| formula | symmetry | case | functional | remark | result | measured |
|---|---|---|---|---|---|---|
| K4SSe | P4/mmm | - | DD-RSH-CAM | - | computed electronic band gap 4.31 eV | - |
| RhPt₂Zn | Cmmm | -3% (001) biaxial strain | PET-OMat-S (machine-learned potential) | without LO-TO splitting | highest phonon wavenumber at q = 0 (without LO–TO splitting) 238 cm-1 | - |
| Zn₃CdS₄ | P4̄3m | - | r²SCAN | - | static relative permittivity 8.8 | - |
| Bi₂Sn₃Sb₆ | R3m | - | r2SCAN+SOC | - | average volume per atom 31.1 A^3/atom | - |
| In2STe2 | Imm2 | - | r2SCAN+SOC | - | computed electronic band gap 1.33 eV | - |
| Ti₃Ru₂Cu | P4/mmm | - | PBEsol | - | basal-plane ρλ 10.49 10⁻¹⁶ Ω m²; ρ × λ parallel to the c axis 17.53 10⁻¹⁶ Ω m²; ν_VRH 0.313; polycrystalline longitudinal elastic wave velocity v_l 6.187 km s⁻¹; v_t (polycrystal) 3.227 km s⁻¹; θ_D from the mean sound velocity 445.1 K | - |
| CuSnSb | P3m1 | - | HSE06 | doubtful: it relaxed to a cell whose proportions differ from the given one's by over 8% | average volume per atom 23.8 A^3/atom | - |
| NbNi₂Si₃ | Cm | - | HSE06 | - | computed electronic band gap 0.00 eV | - |
| MoSnO4 | P213 | - | CHGNet 0.3.0 (machine-learned potential) | without LO-TO splitting | highest phonon wavenumber at q = 0 (without LO–TO splitting) 820 cm-1 | MoSnO4 (P213): highest zone-centre phonon = 911 cm⁻¹ (nanostructure, Raman) |
| rhombohedral KNbO3 | R3m | -1% biaxial strain in the (0001) plane | SevenNet-0+D3(BJ) (machine-learned potential) | - | strain energy 2.158 meV/atom; mean in-plane stress σ_∥ (positive = tensile) -2.623 GPa | - |
| In₅N₄P | R3m | uniaxial ε_[0001] = -2.25%, ε_⊥ = 0 | PBEsol | - | DOS near E_F (about ±0.2 eV) 0.064 states/eV per atom; strain energy 5.906 meV/atom; uniaxial stress σ (positive in tension) -4.899 GPa | - |
| TiCu₂Al₃ | Pm | - | r²SCAN | - | room-temperature resistivity 14.1 micro-ohm cm | - |
| Y3Ga2InN6 | C2/m | - | r2SCAN0 | - | computed min. direct gap 2.465 eV | - |
| LiBiS | P2₁/m | - | LDA | - | ΔE_f -0.77 eV atom⁻¹ | - |
| InAlSe₃ | R32 | - | HSE06 | - | computed electronic band gap 0.92 eV | - |
| CdZn₃Se₂Te₂ | Pm | -2.4% (010) biaxial strain | HSE06 | - | longest Se bond length in the first coordination shell 2.644 Å; ε_zz (z normal to the (010) plane) 1.978 % | - |